{"formula": "niobium diselenide (NbSe2)", "sg": "P63/mmc", "xc": "PBE+D3(BJ)", "atomic volume [Å³ per atom]": 21, "observed": "volume 21.44 Å³/atom (diffraction)"}
{"formula": "SnZrTe4", "sg": "P2/m", "case": "neutral native Sn interstitial, 24-atom supercell, referenced to the pure elements", "xc": "LDA", "remark": "doubtful: it includes the strain energy of another functional's geometry", "ΔEf [eV]": -0.3}